Calculations on rhombohedral TlO3Cl [R3m, no. 160] with r²SCAN yield a cell length a of 6.036 Å, a lattice parameter c of 8.030 Å, a volumetric mass density of 5.659 g cm⁻³, an average nearest-neighbour interatomic distance of 1.793 Å and a shortest interatomic distance d_min of 1.496 Å. As measured, it has a = 6.092, c = 8.098 Å (298 K, X-ray powder diffraction) and a density of 5.5 g/cm³ (trigonal).
With r²SCAN, we obtain for N replacing O (site 2 of 3) in trigonal Ag6Mo2O7F3Cl [P3m1, no. 156] (1 of 14 replaced) a cell length a of 7.305 Å, a lattice parameter c of 5.955 Å, an average distance from the dopant site to its nearest neighbor of 1.783 Å and a volume change per atom of -1.324 %.